First-principles data

GaAl6PAs6 [R3m, #160], As_{Al}⁰ (site 3 of 6), 42-atom cell by DD-PBE0 => calculated gap between the highest occupied and lowest unoccupied levels 0.817 eV
InCl3, Ti substituting for In in a sheet, 1 in 8 by HSE03 => calculated gap between the highest occupied and lowest unoccupied levels 2.475 eV, net magnetic moment of the simulation cell (spin only) 1 μB, maximum spin magnetic moment on a single atom 0.885 μB
GaAl3As4 [Cm], neutral Al-on-As antisite (site 1 of 8), 32-atom cell by PBEsol => calculated gap between the highest occupied and lowest unoccupied levels 0.000 eV
Cu2Te2O5Cl2 [P-4, #81] by TPSSh (remark: not the ground state) => calculated gap between the highest occupied and lowest unoccupied levels 1.970 eV, maximum spin magnetic moment on a single atom 0.649 μB; vs observed: ordered moment 0.88 μB (single crystal, for Cu, 2 K, single-crystal neutron diffraction with polarimetry)
stannite-type Cu2ZnSnSe4 by HSE06 => calculated gap between the highest occupied and lowest unoccupied levels 0.646 eV
ZrSnTeS3, Bi_{S} (site 1 of 3) in a sheet, 1 in 18 by AM05 => calculated gap between the highest occupied and lowest unoccupied levels 0.000 eV
Hf2TiPd4As4 [Pm, #6] by SCAN+rVV10 => calculated gap between the highest occupied and lowest unoccupied levels 0.000 eV
Ga3Al5As4Sb4 [R3m, #160], Bi_{Sb} (site 4 of 4), 1 in 12 by PBEsol (remark: doubtful: it relaxed to a cell whose proportions differ from the given one's by over 8%) => calculated gap between the highest occupied and lowest unoccupied levels 0.000 eV
In6ReO12 [R-3, #148], Cu_{i}⁰, 38-atom cell by HSE06 => calculated gap between the highest occupied and lowest unoccupied levels 1.116 eV, net magnetic moment of the simulation cell (spin only) 3 μB, maximum spin magnetic moment on a single atom 1.787 μB
YScTl2Te4 [P2/m, #10] by PBEsol => calculated gap between the highest occupied and lowest unoccupied levels 0.000 eV, calculated maximum gap around the Fermi energy 0.201 eV
CuInAl4O8 [F-43m, #216] by B3PW91 => calculated gap between the highest occupied and lowest unoccupied levels 1.898 eV
Ti2PtNiSi2 [R3m, #160], V_{Ti}⁰ (10-fold site), 24-atom cell by PBEsol => calculated gap between the highest occupied and lowest unoccupied levels 0.151 eV